Computed values

tetragonal Ba₂PbSn₃O₉ in P4/mmm, #123 / DFT-PBEsol (remark: doubtful) / m_h* (harmonic average over directions): 1.631 mₑ
Mg2AgSn2 in I41/amd, +0.75% biaxial strain in the (100) plane / SevenNet-l3i5 (machine-learned potential) / energy difference ΔE with respect to the unstrained lattice: 0.409 meV per atom / mean in-plane normal stress in the tension-positive convention: 0.364 GPa
rhombohedral HgGaSSe in R3m, #160 / TPSS / DOS within ~0.2 eV of E_F: 0.555 states/eV per atom
trigonal ZrSSe in P3m1, #156, lattice parameters set to SnSSe values / PBE+D3(BJ) (remark: without LO-TO splitting) / highest phonon wavenumber at q = 0 (without LO–TO splitting): 296 cm^-1
alpha-HgS / PBEsol+D3(BJ) / average electron effective mass: 0.63 mₑ [experiment: HgS (sphalerite, F-43m): electron mass = 0.045 m_e]
tetragonal InPO₄ in I4₁/amd, #141 / DFT-PBEsol / mean atomic volume: 11 Å³ per atom [experiment: InPO4 (Cmcm): volume = 11.75 Å³/atom (diffraction)]
orthorhombic ordered Zr₀.₅Ti₀.₅O₂ in Pmma, #51, uniaxial strain ε = -0.75% along [010] / DFT-PBEsol / m_h* (harmonic average over directions): 1.770 mₑ / energy difference ΔE with respect to the unstrained lattice: 0.558 meV per atom / uniaxial stress (tension positive): -1.752 GPa
Pb2Si4CGe5 in P3m1, at 4.5 GPa / r2SCAN+rVV10 / volume change: -7.118 %
perovskite BaZrS₃, +1% (100) biaxial strain / PET-OMAD-S (machine-learned potential) / energy difference ΔE with respect to the unstrained lattice: 1.223 meV per atom / mean in-plane normal stress in the tension-positive convention: 0.807 GPa
trigonal MgCdZnO₃ in P3m1, #156 / MACE-MPA-0 (machine-learned potential) / stiffness matrix element C44: 26.10 GPa
trigonal ordered ZnS₀.₅Se₀.₅ in P3m1, #156, biaxially strained by +2% in the (0001) plane, cell otherwise fixed / DFT-PBEsol / m_h* (harmonic average over directions): 0.326 mₑ / energy difference ΔE with respect to the unstrained lattice: 6.878 meV per atom / mean in-plane normal stress in the tension-positive convention: 3.165 GPa
MgB2ZrO6 in R-3 / MACE-MPA-0 (machine-learned potential) / G_H: 72.44 GPa / isotropic Young's modulus in the Voigt–Reuss–Hill (VRH) scheme: 183.5 GPa / stiffness matrix element C11: 288.5 GPa / stiffness matrix element C12: 95.28 GPa / stiffness matrix element C13: 70.54 GPa / stiffness matrix element C33: 173.2 GPa
orthorhombic ZrNBr in Cmmm, #65, pressure: 6 GPa / HSE03 / calculated E_g: 0.0 eV
tetragonal Pb₂HfTiO₆ in P4/mmm, #123, pressure: 10 GPa / DFT-PBEsol / volume change: -4.777 %
wurtzite ZnS in P63mc, +2.4% uniaxial strain along [11-20] / DFT (LDA) / calculated min. direct gap: 2.433 eV [experiment: unstrained ZnS (2H, P63mc): band gap = 3.91 eV (2 K, gap at Gamma)]
tetragonal GaPO₄ in I4̄, #82 / DFT-r2SCAN (remark: doubtful) / m_h* (harmonic average over directions): 4.597 mₑ
hexagonal WMoS₂Te₂ in P6̄m2, #187 / DFT-HSE06 (remark: doubtful: the step to a band edge, which was taken from another method's bands, may not hold here) / calculated E_g: 0.0 eV
tetragonal HfH₂ / MACE-MPA-0 (machine-learned potential) (remark: doubtful: it relaxed to a cell whose proportions differ from the given one's by over 8%) / lowest optical phonon frequency at Γ (imaginary shown as negative): 963.6 cm^-1
GeSi3 in P2/m, -1% uniaxial strain along [100] / Tersoff (force field) / lowest optical phonon frequency at Γ (imaginary shown as negative): 134.6 cm^-1
α-BeSO₄, uniaxial strain ε = -3% along [110] / DFT-PBE / calculated min. direct gap: 7.373 eV
trigonal NbMoSSe₃ in P3m1, #156 / rev-vdW-DF2 / mean atomic volume: 20 Å³ per atom
tetragonal MgLaYO₄ in I4mm, #107 / MS2 / mean atomic volume: 13 Å³ per atom
tetragonal NbAs in I4₁md, #109 / DFT-r2SCAN (remark: without LO-TO splitting) / highest phonon wavenumber at q = 0 (without LO–TO splitting): 268 cm^-1 [experiment: highest zone-centre phonon = 268.2 cm⁻¹ (non-centrosymmetric body-centred tetragonal (NbAs type), single crystal, 300 K, polarized micro-Raman)]
hexagonal V₂WMoS₈ in P6̄m2, #187 / DFT-r2SCAN (remark: doubtful: it includes the strain energy of another functional's geometry) / E_form: -1.0 eV/atom
L12 MgAg₃ / DFT (LDA) / lowest optical phonon frequency at Γ (imaginary shown as negative): 111.3 cm^-1
monoclinic Ag₄CuInSn₂ in Pm, #6, biaxially strained by -3% in the (010) plane, cell otherwise fixed / DFT-PBEsol / DOS within ~0.2 eV of E_F: 0.302 states/eV per atom / mean in-plane normal stress in the tension-positive convention: -5.911 GPa
trigonal ordered PtS₀.₅Se₁.₅ in P3m1, #156 / PBE+D3(BJ) / DOS within ~0.2 eV of E_F: 0.215 states/eV per atom
orthorhombic PtNiSi₂ in Pmn2₁, #31, uniaxial ε_[010] = +1%, ε_⊥ = 0 / SevenNet-0 (machine-learned potential) / energy difference ΔE with respect to the unstrained lattice: 0.945 meV per atom / uniaxial stress (tension positive): 2.170 GPa
trigonal NbW₂CN₂ in P3m1, #156, pressure: 8 GPa / DFT-PBE / DOS within ~0.4 eV of E_F: 0.515 states/eV per atom
tetragonal CaLa₂S₄ in I4̄2d, #122, +2% (001) biaxial strain / HSE06@PBE / calculated E_g: 3.2 eV [experiment: unstrained CaLa2S4 (Th3P4 type, I-43d): band gap = 2.7 eV (powder)]
tetragonal GeO in P4/nmm, #129 / r2SCAN+rVV10 / mean atomic volume: 14 Å³ per atom
monoclinic InSc₂AlN₄ in P2/m, #10 / DFT-PBE / E_form: -1.1 eV/atom